First-principles data

Within DFT-PBEsol, CaY2C6 (space group C2/m) is found to have a volume of 14 Å³ per atom.
MoPN (space group Cmc21) was studied in DFT-r2SCAN, where its volume equals 11 Å³ per atom.
NaAgSi (space group F-43m) was studied in DFT-r2SCAN, where its volume equals 21 Å³ per atom.
CsTaO3 (space group R3m) was studied in DFT-r2SCAN, where its volume equals 15 Å³ per atom.
Within DFT-r2SCAN, NdRh2BeB (space group F222) is found to have a volume of 16 Å³ per atom.
Within r2SCAN+rVV10, CsTiI3 (space group P63/mmc) is found to have a volume of 39 Å³ per atom.
MgPd2Sn2 (space group P-4m2) was studied in DFT-r2SCAN, where its volume equals 24 Å³ per atom.
YTeCl (space group Pmmn) was studied in r2SCAN+D4, where its volume equals 33 Å³ per atom.
Within r2SCAN+rVV10, RbNaAl2Se4 (space group I422) is found to have a volume of 25 Å³ per atom.
Within DFT-r2SCAN, MgSeO4 (space group Cmcm) is found to have a volume of 12 Å³ per atom.
Experiment gives SnSe (Fm-3m) a volume of 27.27 Å³/atom (diffraction). Within r2SCAN+rVV10, rock-salt SnSe (space group Fm-3m) is found to have a volume of 27 Å³ per atom.
As measured, Si2ON2 (Cmc21) has a volume of 11.70 Å³/atom (diffraction). Within DFT-r2SCAN, Si2ON2 (space group Cc) is found to have a volume of 11 Å³ per atom.
Within DFT-HSE06, LaO3H3 (space group C2/m) is found to have a volume of 10 Å³ per atom.
Rb3Mg2Cl7 (space group I4/mmm) was studied in r2SCAN+rVV10, where its volume equals 27 Å³ per atom.
TlTaBr5Cl3 (space group P1) was studied in r2SCAN+rVV10, where its volume equals 30 Å³ per atom.
Within r2SCAN+rVV10, AlGeO3 (space group P-31m) is found to have a volume of 12 Å³ per atom.
KGe2SbTe4 (space group C2/m) was studied in r2SCAN+rVV10, where its volume equals 32 Å³ per atom.
Within DFT-r2SCAN, Zr2Be2SiB (space group Cmmm) (spin polarization neglected) is found to have a volume of 13 Å³ per atom.
Within r2SCAN+rVV10, La2Tl2I (space group P63/mmc) is found to have a volume of 33 Å³ per atom.
Zr3IrGa5 (space group P-62m) was studied in DFT-r2SCAN, where its volume equals 17 Å³ per atom.
Within DFT-r2SCAN, BaCuScSeS2 (space group Cmcm) is found to have a volume of 23 Å³ per atom.
Within r2SCAN+rVV10, InGaSi2Te6 (space group R3) is found to have a volume of 30 Å³ per atom.
Within DFT-r2SCAN, Zn3Ga2Al (space group P63/mmc) is found to have a volume of 16 Å³ per atom.
Within DFT-r2SCAN, BaCaZr2O6 (space group P42mc) is found to have a volume of 14 Å³ per atom.